K3AuSn4 (space group Pmmn) was studied in HSE, where its calculated band gap Eg equals 0.8 eV. TbLiS2 (space group R-3m) was studied in DD-r2SCANH (remark: 4f levels left out), where its calculated band gap Eg equals 3.3 eV. AuAlSe2 (space group P42/m) was studied in HSE, where its calculated band gap Eg equals 3.4 eV. Mg3SeS2 (space group Cc) was studied in r2SCAN+rVV10, where its calculated band gap Eg equals 3.7 eV. Within r2SCANh, wurtzite-derived WZn3N4 is found to have a calculated band gap Eg of 3.8 eV. In the lab, it shows a band gap of 4.0 eV (powder, diffuse reflectance). ThBaN2 (space group P63/mmc) was studied in HSE, where its calculated band gap Eg equals 1.2 eV. Within r²SCAN, AlNbTi2B8 (space group P6/mmm) is found to have a calculated band gap Eg of 0.0 eV. Co2GeO4 (cobalt orthogermanate) (space group Fd-3m) was studied in r2SCAN+U, where its calculated band gap Eg equals 2.2 eV. In the lab, Co2GeO4 (Fd-3m) shows an optical gap of 3.16 eV (at an unstated temperature, by diffuse reflectance spectroscopy). FeSbS (space group P21/c) was studied in G0W0 with spin-orbit coupling, where its calculated band gap Eg equals 0.9 eV. TaSr2O3N (space group Immm) was studied in HSE, where its calculated band gap Eg equals 1.8 eV. PbSrLi2O4 (space group I-42m) was studied in HSE, where its calculated band gap Eg equals 3.1 eV. Cu2Rh3Sb (space group P-3m1) was studied in r²SCAN, where its calculated band gap Eg equals 0.0 eV. GaRbTe2 (space group I4/mcm) was studied in DD-r2SCANH with spin-orbit coupling, where its calculated band gap Eg equals 1.6 eV. RhNaCs2F6 (space group Fm-3m) was studied in HSE, where its calculated band gap Eg equals 4.4 eV. Within r²SCAN, β-zinc oxalate is found to have a calculated band gap Eg of 3.7 eV. Within HSE, CdZn4Te4Se (space group Imm2) is found to have a calculated band gap Eg of 1.9 eV. Within DD-r2SCANH with spin-orbit coupling, Hf5K4O12 (space group P-3m1) is found to have a calculated band gap Eg of 5.9 eV. RuY3O7 (space group C2221) was studied in HSE, where its calculated band gap Eg equals 2.3 eV. Ni2LaCaGe2 (space group P-3m1) was studied in r²SCAN, where its calculated band gap Eg equals 0.0 eV. Ni7Co5 (space group P4/mmm) was studied in r²SCAN, where its calculated band gap Eg equals 0.0 eV. Cd3Zn2Se4S (space group Imm2) was studied in HSE, where its calculated band gap Eg equals 1.9 eV. Au3TaTe4 (space group P-43m) was studied in HSE, where its calculated band gap Eg equals 1.8 eV. half-Heusler SnPdTi (space group F-43m) was studied in G0W0 with spin-orbit coupling, where its calculated band gap Eg equals 0.5 eV. Within HSE, Rh2Ca3Sb3 (space group Cmcm) is found to have a calculated band gap Eg of 0.0 eV. In2GeTe (space group I-42d) (start: r²SCAN) was studied in GW (G0W0 from r2SCAN), where its calculated band gap Eg equals 0.3 eV. BaZnC2O6 (space group R3) was studied in HSE, where its calculated band gap Eg equals 5.7 eV. Bi2NiMnO6 (bismuth nickel manganese oxide) (space group C2/c) was studied in r2SCAN+U, where its calculated band gap Eg equals 1.4 eV. Within r2SCAN+rVV10, In3BiS2 (space group I4/mmm) is found to have a calculated band gap Eg of 0.0 eV. Within DD-r2SCANH with spin-orbit coupling, ScInO3 (space group Ibca) is found to have a calculated band gap Eg of 5.0 eV. Within r²SCAN, LiSc36In18N18 (space group P-6m2) (no spin) is found to have a calculated band gap Eg of 0.0 eV. Mg3Al2N4 (space group C2/c) was studied in r2SCANh, where its calculated band gap Eg equals 4.2 eV. Zn2CuCa2P3 (space group P63/mmc) was studied in r2SCAN+rVV10, where its calculated band gap Eg equals 0.4 eV.